First-principles data

- Br1 Nb1 O2 [P21/m], (001) surface: HSE06, with the vacuum from r2SCAN+rVV10 ionisation potential at the HSE06 level 7.89 eV, hybrid-functional (HSE06) electron affinity at the most stable facet 5.18 eV
- Al1 Cu1 Se4 Si1 [I-4], (100) surface: HSE06, with the vacuum from r2SCAN+rVV10 ionisation potential at the HSE06 level 6.81 eV, electron affinity χ calculated with HSE06 3.71 eV
- F8 O16 Sb2 Te5 [P1], (001) surface: HSE06, with the vacuum from r2SCAN+rVV10 ionisation potential at the HSE06 level 10.91 eV, hybrid-functional (HSE06) electron affinity at the most stable facet 7.39 eV
- Li3 S4 Ta1 [I-42m], (001) surface: HSE06, with the vacuum from r2SCAN+rVV10 ionisation potential at the HSE06 level 7.29 eV, hybrid-functional (HSE06) electron affinity at the most stable facet 4.11 eV
- TlAlO2 [R32], (0001) surface: HSE06, with the vacuum from r2SCAN ionisation potential at the HSE06 level 5.47 eV, electron affinity χ calculated with HSE06 2.07 eV
- F18 Hg3 Pb1 Si2 [P-3], (01-12) surface: HSE06, with the vacuum from r2SCAN+rVV10 ionisation potential at the HSE06 level 10.80 eV, hybrid-functional (HSE06) electron affinity at the most stable facet 6.68 eV
- Al2 Cd1 Po1 Te3 [Cm], (001) surface: HSE06, with the vacuum from r2SCAN+rVV10 ionisation potential at the HSE06 level 5.06 eV, hybrid-functional (HSE06) electron affinity at the most stable facet 3.17 eV
- Br6 Cl1 Hf2 [P-1], (001) surface, against: TiO2: HSE06, with the vacuum from r2SCAN+rVV10 ionisation potential at the HSE06 level 5.06 eV, electron affinity χ calculated with HSE06 3.94 eV
- Cl2 Hg1 O2 Pb2 [C2/m], (001) surface: HSE06, with the vacuum from r2SCAN+rVV10 ionisation potential at the HSE06 level 6.38 eV, hybrid-functional (HSE06) electron affinity at the most stable facet 3.25 eV
- UO2Br2 [Pmna], (010) surface: HSE06, with the vacuum from r2SCAN+rVV10 ionisation potential at the HSE06 level 8.24 eV, hybrid-functional (HSE06) electron affinity at the most stable facet 5.03 eV
- In2 S4 Zn1 [I-4], (100) surface: HSE06, with the vacuum from r2SCAN+rVV10 ionisation potential at the HSE06 level 7.65 eV, electron affinity χ calculated with HSE06 4.99 eV
- I1 In1 O6 Zn1 [P42nm], (110) surface, against: water: HSE06, with the vacuum from r2SCAN+rVV10 ionisation potential at the HSE06 level 9.41 eV, electron affinity χ calculated with HSE06 6.96 eV
- NbIO6 [R-3], (11-20) surface: HSE06, with the vacuum from r2SCAN+rVV10 ionisation potential at the HSE06 level 9.36 eV, electron affinity χ calculated with HSE06 6.12 eV
- wurtzite AlSb [P63mc], (10-10) surface: HSE06, with the vacuum from r2SCAN+rVV10 ionisation potential at the HSE06 level 5.11 eV, electron affinity χ calculated with HSE06 3.47 eV; vs measured: AlSb (phase not stated): ionisation energy 5.22 eV (photothreshold); AlSb (zincblende, F-43m): electron affinity 3.65 eV
- Ge1 O1 [P21/c], (100) surface: HSE06, with the vacuum from r2SCAN+rVV10 ionisation potential at the HSE06 level 5.54 eV, electron affinity χ calculated with HSE06 3.01 eV
- Al1 Cu1 Te2 [I-42d], (110) surface: HSE06, with the vacuum from r2SCAN+rVV10 ionisation potential at the HSE06 level 5.42 eV, hybrid-functional (HSE06) electron affinity at the most stable facet 3.15 eV
- Al1 O3 Sc1 [R3c], (11-20) surface, against: InP: HSE06, with the vacuum from r2SCAN ionisation potential at the HSE06 level 8.04 eV, electron affinity χ calculated with HSE06 1.39 eV
- Hg4 O28 S5 Se3 [P1], (010) surface: HSE06, with the vacuum from r2SCAN+rVV10 ionisation potential at the HSE06 level 9.65 eV, hybrid-functional (HSE06) electron affinity at the most stable facet 5.69 eV
- Bi2 O2 Se1 [I4/mmm], (001) surface: HSE06, with the vacuum from r2SCAN+rVV10 ionisation potential at the HSE06 level 5.69 eV, electron affinity χ calculated with HSE06 4.55 eV; vs measured: Bi2 O2 Se1 (I4/mmm): ionisation energy 5.1 eV (n-type, valence band level)
- As1 Ga1 I1 Zn1 [P63/mmc], (0001) surface: HSE06, with the vacuum from r2SCAN+rVV10 ionisation potential at the HSE06 level 4.12 eV, hybrid-functional (HSE06) electron affinity at the most stable facet 2.69 eV
- Al3 As3 Be2 I4 [C2221], (010) surface: HSE06, with the vacuum from r2SCAN+rVV10 ionisation potential at the HSE06 level 5.52 eV, hybrid-functional (HSE06) electron affinity at the most stable facet 2.97 eV
- Br6 Cd2 Sr1 [C2/m], (001) surface: HSE06, with the vacuum from r2SCAN+rVV10 ionisation potential at the HSE06 level 8.00 eV, electron affinity χ calculated with HSE06 3.88 eV
- ZnTe [F-43m], (110) surface: HSE06, with the vacuum from r2SCAN+rVV10 ionisation potential at the HSE06 level 5.63 eV, electron affinity χ calculated with HSE06 3.31 eV; vs measured: ionisation energy 5.76 eV ((110) face); ZnTe (F-43m): electron affinity 3.5 eV (300 K)
- Bi4 Cl7 O4 Tl1 [C2221], (010) surface: HSE06, with the vacuum from r2SCAN+rVV10 ionisation potential at the HSE06 level 8.03 eV, hybrid-functional (HSE06) electron affinity at the most stable facet 5.18 eV
- rhombohedral SbI3 [R-3], (0001) surface: HSE06, with the vacuum from r2SCAN+rVV10 ionisation potential at the HSE06 level 6.46 eV, electron affinity χ calculated with HSE06 3.82 eV
- Cu3 Se2 Ta1 Te2 [Cmm2], (010) surface: HSE06, with the vacuum from r2SCAN+rVV10 ionisation potential at the HSE06 level 4.84 eV, electron affinity χ calculated with HSE06 2.99 eV
- Cd1 Cl4 O2 Tl2 [C2/m], (001) surface: HSE06, with the vacuum from r2SCAN+rVV10 ionisation potential at the HSE06 level 8.46 eV, hybrid-functional (HSE06) electron affinity at the most stable facet 5.89 eV
- F6 Hg1 Zn2 [P-31m], (10-11) surface: HSE06, with the vacuum from r2SCAN+rVV10 ionisation potential at the HSE06 level 9.47 eV, hybrid-functional (HSE06) electron affinity at the most stable facet 5.39 eV
- O1 Se1 Th1 [P4/nmm], (100) surface: HSE06, with the vacuum from r2SCAN+rVV10 ionisation potential at the HSE06 level 4.58 eV, electron affinity χ calculated with HSE06 3.01 eV
- Br2 O1 Ta1 [C2/m], (100) surface: HSE06, with the vacuum from r2SCAN+rVV10 ionisation potential at the HSE06 level 5.96 eV, hybrid-functional (HSE06) electron affinity at the most stable facet 4.15 eV
- I1 Tl1 [I4/mmm], (001) surface: HSE06, with the vacuum from r2SCAN+rVV10 ionisation potential at the HSE06 level 5.79 eV, hybrid-functional (HSE06) electron affinity at the most stable facet 3.07 eV; vs measured: I1 Tl1 (Cmcm): ionisation energy 5.6 eV (p-type), electron affinity 3 eV
- Li2 O4 Pb1 Zn1 [I-4], (100) surface: HSE06, with the vacuum from r2SCAN+rVV10 ionisation potential at the HSE06 level 8.54 eV, electron affinity χ calculated with HSE06 6.13 eV